Q: What does r2SCAN+rVV10 give for In4O11N2 (C2/c)?
A: The rigidity modulus is 20 GPa and the modulus of elasticity is 50 GPa.

Q: What does r2SCAN, from the Fermi surface give for dipalladium silicide (P-62m)?
A: The mean intraband plasma frequency is 4.45 eV.
When it is measured, the plasma energy is 2.8 eV (Drude fit to optical constants).

Task: estimate the DFT-r2SCAN result for CaGeN2 (Pna2_1).
Answer: static dielectric constant κ 12.0

Q: What does G0W0@r2SCAN, with spin-orbit coupling where it matters, averaged at 300 K, over all directions give for In2SrAsP (P6_3mc) (start: r²SCAN, carriers: holes)?
A: The ⟨mh*⟩ (G₀W₀) is 0.17 m₀.

Task: estimate the r2SCAN, with independent particles result for Ga4RhSrSi2 (P4/mmm).
Answer: thin-film extinction coefficient (k) at λ = 365 nm 3.10 and thin-film refractive index (n) at λ = 365 nm 2.60

Task: estimate the strained cells' levels (r2SCAN, without spin-orbit coupling) result for Nb3Cu7Cs2Te12 (Imm2) (temperature: 300, bands: hse06, carriers: electrons, doping: 19).
Answer: conduction-band deformation potential 0.7 eV

Task: estimate the DFT-r2SCAN result for GaCs3S3 (C2/m).
Answer: mass per unit volume 3.77 g cm⁻³, decomposition energy ΔEd (compound minus competing phases) -38 meV/atom and E_coh per atom 3.30 eV per atom

Q: What does r2SCAN+rVV10 give for Sn2Pt2TeS (P2_1)?
A: The compression modulus is 115 GPa.

Task: estimate the DFT-r2SCAN result for AgZnIn4 (P4/nbm).
Answer: rigidity modulus 15 GPa and modulus of elasticity 41 GPa

Task: estimate the Boltzmann equation in PET-MAD, on a structure that the potential relaxed and DFT didn't result for Si5C2N4 (Cmc21) (temperature: 300, grain: 20).
Answer: direction-averaged lattice thermal conductivity at 300 K from the phonon BTE with a machine-learning interatomic potential 163.65 W m-1 K-1, lattice thermal conductivity along the most conductive direction at 300 K from the Boltzmann transport equation with a machine-learned potential 254.68 W m-1 K-1, smallest principal value of the MLIP-based BTE lattice thermal conductivity tensor at 300 K 88.20 W m-1 K-1, max/min LTC anisotropy at 300 K (MLIP-BTE) 2.89, Tr(κL)/3 of the isotope-pure crystal at 300 K from the phonon Boltzmann equation with an ML interatomic potential 173.55 W m-1 K-1 and MLIP-BTE average phonon linewidth normalized by frequency at 300 K 0.17 %

Q: What does DFT-HSE06 give for aluminum monophosphide (P4_2/mnm)?
A: The calculated direct gap Eg^dir is 2.58 eV.
Measurements on AlP (zincblende, F-43m) find a smallest direct gap of 3.58 eV (300 K).

Q: What does r2SCAN+rVV10 give for theta-copper dialuminide?
A: The net spin moment is 0.00 μB/atom.

Q: What does r2SCAN's bands fitted to HSE06's (with spin-orbit coupling) give for BaSnSb2 (I-42d) (temperature: 300, bands: hse06, doping: 20)?
A: The band gap (+) or band overlap (−) of the band structure used, in HSE06 with SOC is -0.13 eV.

Task: estimate the DD-r2SCANH result for beryllium monoxide (F-43m).
Answer: calculated band gap Eg 10.82 eV
Measurements on BeO (P63mc) find a band gap of 10.6 eV.

Q: What does DFT-r2SCAN give for Sc3HfAs4 (Pm-3m)?
A: The calculated band gap Eg is 0.00 eV.

Task: estimate the DFT-HSE06 result for lutetium hydride oxide (F-43m).
Answer: calculated band gap Eg 5.04 eV